## InSbSeTe2, ultrathin sheet, on the lattice of BiSbSeTe2
rSCAN results
computed electronic band gap: 0.56 eV

## La3Co2 in R-3, on the lattice of La3Ir2
SCAN results
computed electronic band gap: 0.00 eV

## delta-MoN in P63mc, +2% biaxial strain in the (0001) plane, other dimensions held
LDA results
average DOS within approximately ±0.4 eV of the Fermi level: 0.395 states/eV per atom
elastic strain energy: 18.36 meV/atom
mean in-plane normal stress in the tension-positive convention: 14.82 GPa

## HfCo2 in Fd-3m, -0.5% biaxial strain in the (001) plane
PBEsol results
computed electronic band gap: 0.00 eV

## MgCdWGeO6 in R3
PET-OMat-S (machine-learned potential) results
volume: 13.0 Å³ per atom

## ZrFe6Si6 in P6/mmm
r2SCAN results
remark: not the ground state; doubtful: it includes the strain energy of another functional's geometry
formation energy from the elements: -0.37 eV/atom

## Hf2ZrTaSi4 in Pmmm, at 12 GPa
PBE+SOC results
average DOS within approximately ±0.2 eV of the Fermi level: 0.493 states/eV per atom

## GeSb2SeTe3, sheet, +2% biaxial strain in its plane
PBEsol results
remark: doubtful
VBM depth below vacuum: 4.72 eV

## WMoSi4 in P2, -0.8% biaxial strain in the (010) plane
SevenNet-0 (machine-learned potential) results
volume: 13.5 Å³ per atom

## In2SbCl in R-3m
PBEsol results
volume: 28.5 Å³ per atom

## Pb2GeSiO8 in P-4m2
LAK results
remark: doubtful: it includes the strain energy of another functional's geometry
formation energy from the elements: -1.30 eV/atom

## LiH in Fm-3m, -1.6% uniaxial strain along [111]
GW (G0W0@LDA) results
computed electronic band gap: 4.61 eV

## MgLu2Al in Fm-3m
PBEsol results
average DOS within approximately ±0.2 eV of the Fermi level: 0.548 states/eV per atom
⟨vF⟩: 4.384 10⁵ m/s
G_VRH: 39.64 GPa
isotropic Young's modulus in the Voigt–Reuss–Hill (VRH) scheme: 98.25 GPa
elastic constant C11: 84.81 GPa
elastic constant C12: 51.78 GPa

## WMo3S6Se2 in Pm, -1% uniaxial strain along [010]
GFN1-xTB (tight binding) results
remark: doubtful: it relaxed to a cell whose proportions differ from the given one's by over 8%
average electron effective mass: 0.93 mₑ

## In3AlN4 in P3m1
GFN1-xTB (tight binding) results
volume: 16.1 Å³ per atom

## RuCoNi2 in Cc
LDA results
average DOS within approximately ±0.2 eV of the Fermi level: 1.585 states/eV per atom
spin polarization around the Fermi energy: -28.06 %
max. atomic spin moment ms: 1.445 μB

## LiH2OCl in Cmcm, -0.75% biaxial strain in the (100) plane
r2SCAN results
volume: 11.0 Å³ per atom
experimental value: unstrained LiH2OCl (Cmcm): volume = 11.10 Å³/atom (diffraction)

## Fe2Co in R32, -2.25% biaxial strain in the (0001) plane
PBEsol results
cell parameter a: 4.104 Å
unit-cell edge length c: 11.70 Å
calculated density: 9.963 g/cm³
mean distance to the closest neighbouring atom: 2.367 Å
shortest Fe nearest-neighbour distance: 2.364 Å
longest Fe–neighbour distance in the first coordination sphere: 2.383 Å

## Zr2TiGeO8 in Cm, +2% biaxial strain in the (100) plane
TPSS results
computed Eg^dir: 3.618 eV

## Mo4IrPt3 in Pmm2, -2.25% biaxial strain in the (001) plane, other dimensions held
LDA results
average DOS within approximately ±0.2 eV of the Fermi level: 0.541 states/eV per atom
mean in-plane normal stress in the tension-positive convention: -20.55 GPa

## SnGe2Si3N8 in C2/m, +1.2% uniaxial strain along [100]
LDA results
computed electronic band gap: 1.13 eV

## Na4AsBr in I4/mmm, -2% biaxial strain in the (001) plane
PBE results
out-of-plane strain normal to (001): 0.423 %

## SnSSe, ultrathin sheet
r2SCAN results
computed electronic band gap: 1.35 eV

## Ni2O2Se in I41md, at 4.5 GPa
r2SCAN results
net magnetic moment μ: 0.47 μ_B/atom